Formula & Symmetry & System & Theory & Remark & Result & measured \\
\hline
C1 Ge3 & R3m & at 8 GPa & DFT-LDA & - & atomic volume 15 Å^3/atom & - \\
O9 Pb3 Ti2 Zr1 & Cm & (001) plane strained biaxially by +0.5% & WC & - & direction-averaged hole mass mh (harmonic mean) 0.537 m₀ & - \\
hafnium(IV) sulfide (HfS₂) & - & ultrathin sheet, uniaxial strain εxx = +2%, x ∥ shortest lattice vector & DFT (PBE) & - & strain energy 3.381 meV per atom; uniaxial stress (tension positive) 1.464 N/m & - \\
Mo5 N8 W3 & Pmm2 & Pmm2 atomic arrangement with 56% mixed pairs & DFT (r2SCAN) & - & atomic volume 10 Å^3/atom & - \\
mu-Ta₇Co₆ & - & under +2.25% shear between [0001] and [11-20] & SevenNet-0 (machine-learned potential) & - & strain energy 0.457 meV per atom; stress in shear 0.442 GPa & - \\
GaAlO3 & R-3 & -1.6% biaxial strain in the (0001) plane & PBEsol+D3 & - & calculated energy band gap 4.2 eV & GaAlO3 (alloy, R-3c): band gap 6.45 eV (film, XPS energy-loss onset) \\
cubic strontium hafnium oxide & - & at 8 GPa & PET-MAD-S 1.6 (machine-learned potential) & - & frequency of the lowest Γ-point optical mode (negative values denote imaginary frequencies) 46.92 cm-1 & - \\
Co1 Mn1 Pt1 & I4mm & (100) plane strained biaxially by +0.5% & DFT (PBEsol) & - & atomic volume 13 Å^3/atom & - \\
Ag2 Ba1 Pb1 & R-3m & -1% [0001] uniaxial strain & DFT (PBEsol) & - & a-axis length 4.924 Å; c-axis lattice parameter 16.34 Å; crystallographic density Dx 8.136 g/cc; ⟨dNN⟩ 3.008 Å; d_min(Ba–first shell) 3.317 Å; longest Ba–neighbour distance in the first coordination sphere 3.936 Å & - \\
Ga2 P1 Sb1 & R3m & - & DFT (PBE) & - & atomic volume 25 Å^3/atom & - \\
InGaO3 & R3c & - & DFT-LDA & - & bulk elastic modulus 193 GPa & - \\
nickel (Ni) & Im-3m & - & PET-MAD-S 1.6 (machine-learned potential) & - & atomic volume 10 Å^3/atom & Ni (Fm-3m): volume 10.94 Å³/atom (diffraction) \\
K1 Li2 Mn1 O3 & Cmcm & - & DFT (r2SCAN) & - & net magnetization 0.0 μB per atom & - \\
Al2 In1 P3 & P3m1 & - & PBE+D3(BJ) & - & calculated direct band gap 1.930 eV & - \\
LiGa2 & P6/mmm & - & WC & doubtful & Fermi velocity averaged over the Fermi surface 9.106 10⁵ m/s & - \\
Co3 Pt1 Si8 & C2/m & - & RPBE & - & density of states within about 0.4 eV of the Fermi energy 0.288 states/eV per atom & - \\
Mg1 O4 Zn3 & I-42m & (100) plane strained biaxially by -3% & rigid-ion Morse (force field) & without LO-TO splitting & maximum zone-center phonon frequency (no LO-TO splitting) 628 cm-1 & - \\
Ge3 Si13 & Cm & under uniaxial strain of +2% in the [100] direction, other dimensions fixed & DFT (PBE) & doubtful & electron effective mass 0.31 m₀ & - \\
Fe1 La2 S6 Ti1 & Fm-3m & at 4.5 GPa & DFT (r2SCAN) & - & atomic volume 19 Å^3/atom & - \\
As1 Br1 V1 & P3m1 & +1% [1-100] uniaxial strain & optB88-vdW & - & net magnetization 0.3 μB per atom & - \\
Ba3CuVO6 & C2/c & - & PBE+U & - & highest spin moment of any atom 1.000 Bohr magnetons & - \\
VTa3Si4 & Pmm2 & - & DFT (PBE) & - & density of states within about 0.2 eV of the Fermi energy 0.419 states/eV per atom & - \\
Si2 Ti1 Zr1 & Pmmm & - & DFT (r2SCAN) & - & density of states within about 0.2 eV of the Fermi energy 0.459 states/eV per atom; Fermi velocity averaged over the Fermi surface 4.966 10⁵ m/s & - \\
manganese monoselenide (MnSe) & Cmc2₁ & - & DFT (PBEsol) & doubtful & direction-averaged hole mass mh (harmonic mean) 1.000 m₀ & - \\